At the DFT (r2SCAN) level, strontium substituting for potassium (6-fold site) in K$_{3}$NO$_{3}$ [I4cm, no. 108] (4.17% Sr-doped) shows a lattice parameter a of 7.136 angstrom, a unit-cell parameter c of 10.30 angstrom, an average bond length at the dopant site (6 nearest neighbors) of 2.592 angstrom and a volumetric strain based on volume per atom of -1.282 %.
According to r2SCAN+rVV10, gallium substituting for niobium in 2H-niobium(IV) selenide (substituted fraction x = 1/8) has a lattice parameter a of 3.492 angstrom, a unit-cell parameter c of 13.11 angstrom, an average bond length at the dopant site (6 nearest neighbors) of 2.713 angstrom and a volumetric strain based on volume per atom of 2.382 %.
At the DFT (r2SCAN) level, mercury substituting for aluminum in Mg$_{4}$AlSn [P4/mmm, no. 123] (substituted fraction x = 1/4) shows a lattice parameter a of 4.694 angstrom, a unit-cell parameter c of 6.774 angstrom, an average bond length at the dopant site (8 nearest neighbors) of 2.876 angstrom and a volumetric strain based on volume per atom of -0.183 %.
At the DFT (r2SCAN) level, Ba$_{3}$Sr$_{3}$Ca$_{8}$ [P$\bar{1}$, no. 2] shows a lattice parameter a of 5.847 angstrom, a length of lattice vector b of 11.02 angstrom and a unit-cell parameter c of 12.46 angstrom.
According to DFT (r2SCAN), cadmium substituting for bismuth in Ca$_{5}$Bi$_{3}$ [P6$_{3}$/mcm, no. 193] (substituted fraction x = 1/12) has a lattice parameter a of 9.228 angstrom, a unit-cell parameter c of 7.055 angstrom, an average bond length at the dopant site (11 nearest neighbors) of 3.497 angstrom and a volumetric strain based on volume per atom of 0.105 %.
At the DFT (r2SCAN) level, platinum substituting for gold in Ti$_{3}$Ni$_{2}$Au$_{3}$ [P$\bar{6}$2m, no. 189] (substituted fraction x = 1/9) shows a lattice parameter a of 6.757 angstrom, a unit-cell parameter c of 3.054 angstrom, an average bond length at the dopant site (12 nearest neighbors) of 2.808 angstrom and a volumetric strain based on volume per atom of -0.646 %.
Experimentally, SiSbTe3 (R-3) has a = 7.167, c = 21.186 Å (single crystal, 293 K, single-crystal X-ray diffraction). At the r2SCAN+D3(BJ) level, SiSbTe3 [R-3] shows a lattice parameter a of 7.199 angstrom, a unit-cell parameter c of 21.63 angstrom, a volumetric mass density of 5.465 g/cm^3, a mean nearest-neighbour distance of 2.592 angstrom and an average layer-to-layer distance of 7.211 angstrom.
According to DFT (r2SCAN), Ag substituting for Au in Ca4AuGa3 [Pmm2] (1 in 4) has a lattice parameter a of 4.140 angstrom, a length of lattice vector b of 4.418 angstrom, a unit-cell parameter c of 11.34 angstrom, an average bond length at the dopant site (2 nearest neighbors) of 2.657 angstrom and a volumetric strain based on volume per atom of 0.384 %.
According to DFT (r2SCAN), antimony substituting for germanium (site 1 of 2) in ordered Y$_{4}$Ge$_{2.5}$Sn$_{0.5}$ [I$\bar{4}$, no. 82] (substituted fraction x = 1/10) has a lattice parameter a of 8.991 angstrom, a unit-cell parameter c of 8.894 angstrom, an average bond length at the dopant site (8 nearest neighbors) of 3.163 angstrom and a volumetric strain based on volume per atom of 1.039 %.
At the DFT (r2SCAN) level, bromine substituting for tellurium in La$_{6}$RhTe$_{2}$ [P$\bar{6}$2m, no. 189] (16.7% Br-doped) shows a lattice parameter a of 8.870 angstrom, a unit-cell parameter c of 4.041 angstrom, an average bond length at the dopant site (9 nearest neighbors) of 3.382 angstrom and a volumetric strain based on volume per atom of -0.842 %.
At the DFT (r2SCAN) level, Ge$_{3}$Te$_{4}$ [C2/m, no. 12] shows a lattice parameter a of 15.62 angstrom, a length of lattice vector b of 3.998 angstrom, a unit-cell parameter c of 7.112 angstrom, a volumetric mass density of 6.112 g/cm^3, a mean nearest-neighbour distance of 2.856 angstrom and a β angle of the conventional unit cell of 117.0 deg.
At the DFT (r2SCAN) level, TaNb6Ru7 [P-1] shows a lattice parameter a of 4.389 angstrom, a length of lattice vector b of 5.456 angstrom and a unit-cell parameter c of 9.543 angstrom.
According to DFT (r2SCAN), Ca$_{4}$ZnAl [P4/mmm, no. 123] has a lattice parameter a of 3.725 angstrom and a unit-cell parameter c of 13.31 angstrom.
According to DFT (r2SCAN), In2SbBi [I-42d] has a lattice parameter a of 6.660 angstrom and a unit-cell parameter c of 13.30 angstrom.
At the r2SCAN+rVV10 level, Sn2PtSe6 [C2/m] shows a lattice parameter a of 13.71 angstrom, a length of lattice vector b of 3.794 angstrom and a unit-cell parameter c of 8.802 angstrom.
According to DFT (r2SCAN), Pt substituting for Nb in WC-type NbN [P-6m2] (1 in 18) has a lattice parameter a of 2.961 angstrom, a unit-cell parameter c of 2.875 angstrom, an average bond length at the dopant site (6 nearest neighbors) of 2.411 angstrom and a volumetric strain based on volume per atom of 0.487 %.
At the DFT (r2SCAN) level, Cu$_{4}$Zn$_{3}$ [C2/m, no. 12] shows a lattice parameter a of 4.414 angstrom, a length of lattice vector b of 18.44 angstrom, a unit-cell parameter c of 2.636 angstrom, a volumetric mass density of 8.685 g/cm^3, a mean nearest-neighbour distance of 2.558 angstrom and a mean Zn–neighbor distance (12 nearest neighbors) of 2.596 angstrom.
According to DFT (r2SCAN), In$_{2}$Al$_{3}$As$_{2}$Sb$_{3}$ [Cm, no. 8] has a lattice parameter a of 7.535 angstrom, a length of lattice vector b of 4.351 angstrom and a unit-cell parameter c of 17.89 angstrom.
According to DFT (r2SCAN), gallium substituting for aluminum in Ti$_{2}$Pd$_{9}$Al [P4/mmm, no. 123] (substituted fraction x = 1/4) has a lattice parameter a of 3.890 angstrom, a unit-cell parameter c of 11.64 angstrom, an average bond length at the dopant site (12 nearest neighbors) of 2.763 angstrom and a volumetric strain based on volume per atom of 0.111 %.
According to DFT (r2SCAN), molybdenum substituting for tungsten in cubic double perovskite barium zinc tungstate (substituted fraction x = 1/4) has a lattice parameter a of 8.132 angstrom, an average bond length at the dopant site (6 nearest neighbors) of 1.929 angstrom and a volumetric strain based on volume per atom of -0.177 %.
According to DFT (r2SCAN), Br substituting for Te (next to 3 Hg and 1 Zn) in Hg2Zn2S3Te [Pm] (1 in 4) has a lattice parameter a of 7.127 angstrom, a length of lattice vector b of 4.063 angstrom, a unit-cell parameter c of 13.71 angstrom, an average bond length at the dopant site (4 nearest neighbors) of 2.834 angstrom and a volumetric strain based on volume per atom of 0.029 %.
At the DFT (r2SCAN) level, copper substituting for silicon in Ir$_{2}$Si [Pnma, no. 62] (12.5% Cu-doped) shows a lattice parameter a of 5.256 angstrom, a length of lattice vector b of 3.998 angstrom, a unit-cell parameter c of 7.663 angstrom, an average bond length at the dopant site (7 nearest neighbors) of 2.537 angstrom and a volumetric strain based on volume per atom of -0.210 %.
According to DFT (r2SCAN), Pt$_{5}$Cu$_{3}$ [R$\bar{3}$m, no. 166] has a lattice parameter a of 5.441 angstrom, a unit-cell parameter c of 13.21 angstrom, a volumetric mass density of 17.16 g/cm^3, a mean nearest-neighbour distance of 2.704 angstrom and a mean Pt–neighbor distance (12 nearest neighbors) of 2.712 angstrom.
According to DFT-PBEsol, Sc$_{4}$CoCu$_{3}$ [P4/mmm, no. 123] has a lattice parameter a of 3.159 angstrom, a unit-cell parameter c of 12.86 angstrom, a volumetric mass density of 5.556 g/cm^3, a mean nearest-neighbour distance of 2.739 angstrom and a minimum distance between any two atoms of 2.694 angstrom.
According to r2SCAN+rVV10, SnPt$_{4}$S$_{10}$ [P$\bar{1}$, no. 2] has a lattice parameter a of 3.570 angstrom, a length of lattice vector b of 8.243 angstrom and a unit-cell parameter c of 10.86 angstrom.
According to r2SCAN+rVV10, gallium substituting for platinum (site 2 of 2) in HfSnPt$_{2}$Se$_{8}$ [P2/m, no. 10] (substituted fraction x = 1/4) has a lattice parameter a of 6.495 angstrom, a length of lattice vector b of 3.766 angstrom, a unit-cell parameter c of 11.49 angstrom, an average bond length at the dopant site (6 nearest neighbors) of 2.623 angstrom and a volumetric strain based on volume per atom of -1.512 %.
According to hybrid DFT (HSE06), scandium substituting for indium in Rb$_{2}$KInF$_{6}$ [I4/m, no. 87] (substituted fraction x = 1/4) has a lattice parameter a of 6.408 angstrom, a unit-cell parameter c of 9.287 angstrom, an average bond length at the dopant site (6 nearest neighbors) of 2.024 angstrom and a volumetric strain based on volume per atom of -0.661 %.
Measurements on RuSi (P213) find a = 4.7 Å (cubic, T^4). At the DFT (r2SCAN) level, B20 ruthenium monosilicide shows a lattice parameter a of 4.710 angstrom.
According to DFT (r2SCAN), In$_{6}$GaN$_{7}$ [Imm2, no. 44] has a lattice parameter a of 3.477 angstrom, a length of lattice vector b of 24.45 angstrom and a unit-cell parameter c of 4.923 angstrom.
According to DFT-PBEsol, platinum substituting for tungsten in D019 WIr$_{3}$ (substituted fraction x = 1/6) has a lattice parameter a of 5.496 angstrom, a unit-cell parameter c of 4.389 angstrom, an average bond length at the dopant site (12 nearest neighbors) of 2.753 angstrom and a volumetric strain based on volume per atom of 0.133 %.
At the DFT (r2SCAN) level, Cd$_{4}$Hg$_{2}$S$_{5}$Se [P3m1, no. 156] shows a lattice parameter a of 4.209 angstrom and a unit-cell parameter c of 20.57 angstrom.
At the DFT (r2SCAN) level, cadmium substituting for silver in KNa$_{2}$Ag$_{3}$P$_{2}$ [R$\bar{3}$m, no. 166] (substituted fraction x = 1/12) shows a lattice parameter a of 5.694 angstrom, a unit-cell parameter c of 19.87 angstrom, an average bond length at the dopant site (2 nearest neighbors) of 2.489 angstrom and a volumetric strain based on volume per atom of 0.423 %.